With DFT-r2SCAN, we obtain for TaPt6Zn in P4/mmm a net magnetic moment of 0.00 μB per atom.
Calculations on the (001) face of Sr2F5 in C2/m with DFT-r2SCAN yield a surface energy of 0.12 J/m².
With r2SCANh, we obtain for CaMg15Sn16O48 in R3 a calculated band gap with spin-orbit coupling of 4.47 eV, a density of 5.64 g/cm³ and an energy above competing phases of 18 meV/atom.
With DFT-r2SCAN, we obtain for CrGe15Te8Se8 in P1 a formation energy of -0.10 eV per atom.
With r2SCANh, we obtain for ZnHfN2 in P3m1 a net magnetic moment of 0.00 μB per atom.
Calculations on the (001) face of Cu2MgGeSe4 in I-42m with DD-RSH-CAM, as a correction to r2SCAN+rVV10 yield an ionisation energy by DD-RSH-CAM of 5.75 eV and an electron affinity by DD-RSH-CAM of 3.78 eV.
Calculations on NbMoB3 in Cmcm with DFT-r2SCAN yield a volume of 9.7 Å³ per atom.
Calculations on the (101) face of La4GeSe3 in I4/mmm with DFT-r2SCAN yield a surface energy of 0.84 J/m².
With DFT-r2SCAN, we obtain for LaYAu3 in P4/nmm a mean surface energy of the equilibrium shape of 0.97 J/m², a share of the equilibrium shape on its main form of face of 24 %, a flatness of the equilibrium shape of 1, an elongation of the equilibrium shape of 1.06, a sphericity of the equilibrium shape of 0.95 and a formation energy of a 5 nm particle of -0.692 eV per atom.
Calculations on the (10-12) face of Zr2MnFe3 in P63/mmc with DFT-r2SCAN yield a work function of 3.48 eV.
Experimentally, PbHfS3 (Pnma) has a volume of 23.40 Å³/atom (diffraction). Calculations on PbHfS3 in Pnma with r2SCAN+rVV10 yield a volume of 23.5 Å³ per atom.
Calculations on the (101) face of Ag2CuGeSe4 in I-42m with r2SCAN+rVV10 yield a surface energy of 0.50 J/m².
Calculations on TlMgBr3 in Cmcm with DFT-r2SCAN yield a formation energy of -1.42 eV per atom.
With r2SCAN+rVV10, we obtain for ThWGe2 in Pnma a density of 11.52 g/cm³, an energy above competing phases of 186 meV/atom, a cohesive energy of 6.05 eV/atom and a states at Fermi level of 0.63 per eV per atom.
With DFT-r2SCAN, we obtain for the (11-1) surface of MgZn31O16Se16 in C2 a surface energy of 0.59 J/m².
With DFT-r2SCAN, we obtain for the (100) surface of BaWN3 in P21/c a surface energy of 1.08 J/m².
Calculations on chernovite-(Y) (YAsO4) with DFT-r2SCAN yield an electronic permittivity of 3.34, a lowest optical vibration at Γ of 92 cm⁻¹ and a highest vibration at Γ, with the longitudinal shift of 936 cm⁻¹.
With DFT-r2SCAN, we obtain for the (211) surface of V2FeB2 in P4/mbm a surface energy of 3.47 J/m².
Calculations on the (102) face of KCd2Ge2 in I4/mmm with DFT-r2SCAN yield a work function of 3.36 eV.
With DFT-r2SCAN, we obtain for the (11-3) face of double perovskite Sr2LaBiO6 a surface energy of 0.91 J/m².
When BaHgO2 (P6322) is measured, the volume is 20.59 Å³/atom (diffraction). Calculations on BaHgO2 in R-3m with DFT-r2SCAN yield a volume of 23.8 Å³ per atom.
When InN (P63mc) is measured, the band gap is 0.7 eV (approximate), the band gap is 0.7 eV (wurtzite, 298 K, approximate) and the density is 6.88 g/cm³ (wurtzite, 300 K). Calculations on InN with DFT-HSE06 yield a calculated least direct gap of 0.71 eV, a calculated band gap with spin-orbit coupling of 0.71 eV, a density of 6.92 g/cm³ and an energy above competing phases of 74 meV/atom.
Calculations on Rb2GeTeO6 in R3 with r2SCAN+rVV10 yield a shear modulus of 42 GPa and a Young's modulus of 106 GPa.
Calculations on the (201) face of Hf2InGa2 in P4/mbm with DFT-r2SCAN yield a work function of 4.38 eV.
As measured, MgO (Fm-3m) has a shear modulus of 129 GPa (treated as isotropic solid) and a Young's modulus of 310 GPa (at room temperature, on a single crystal). Calculations on MgO with r2SCAN+U yield a shear modulus of 135 GPa and a Young's modulus of 319 GPa.
Calculations on AgGa3(NO2)4(NO3)16 in P1 with r2SCAN+rVV10 (remark: the magnetic order is undecided) yield a net magnetic moment of 0.03 μB per atom.
Experimentally, Mo3S4 (R-3) has a volume of 18.99 Å³/atom (diffraction). With DFT-r2SCAN, we obtain for Mo3S4 in R-3 a volume of 19.3 Å³ per atom.
Calculations on Sr24Ca7NiO32 in R3m with PBE0 yield a density of 4.67 g/cm³ and an energy above competing phases of 47 meV/atom.
Calculations on Bi8Te3 in R-3m with r2SCAN+rVV10 yield a shear modulus of 19 GPa and a Young's modulus of 49 GPa.
With r2SCAN+U, we obtain for layered perovskite Rb2MnF4 a shear modulus of 19 GPa and a Young's modulus of 51 GPa.
Calculations on CuGeAsSe in Pmn21 with DFT-r2SCAN yield a shear modulus of 35 GPa and a Young's modulus of 90 GPa.
Calculations on the (122) surface of Ti3Mo3B4 in Amm2 with DFT-r2SCAN yield a surface energy of 3.01 J/m².